LDA run on WNbTa2S8 in P-6m2, neutral H interstitial, 36-atom supercell finished: DOS near E_F (about ±0.4 eV) = 0.436 states/eV per atom
PBEsol run on AlCdCuS3 in Cm finished: unit cell dimension a = 12.72 angstrom, b-axis lattice constant = 3.819 angstrom, unit cell dimension c = 5.478 angstrom
BEEF-vdW run on (010)-oriented SnHgAg2S3Te surface in Cm, 12.3 Å thin film (remark: doubtful: it includes the strain energy of another functional's geometry) finished: surface formation energy = 0.24 J/m²
r2SCAN run on Fe2CoNi3 in Cmmm, (010) surface, 10.4 Å film finished: DOS near E_F (about ±0.2 eV) = 0.747 states/eV per atom, maximum site-projected spin moment = 3.215 μB
HSE06 run on TlScGeCl6, slab cut parallel to the (11-20) plane, ~10 Å thick, indexed on the ordered crystal's axes, outermost Cl replaced by F finished: valence band maximum below the vacuum level = 7.00 eV
LDA run on V3S4 in P6_3/m, Ti at the vanadium position, 1 out of 12 finished: DOS near E_F (about ±0.4 eV) = 0.590 states/eV per atom
DSH run on AlAgS2 in P3m1, Co at the Ag position, 1 out of 9 finished: calculated max. energy gap near E_F = 2.169 eV, calculated occupied-unoccupied gap = 2.169 eV, net spin magnetic moment per cell = 2 μB, maximum site-projected spin moment = 1.980 μB [observed: undoped AlAgS2 (I-42d): band gap = 3.13 eV (single crystal, room-temperature gap)]
MEAM (force field) run on Ni8W in I4/mmm finished: mean atomic volume = 11.3 A^3/atom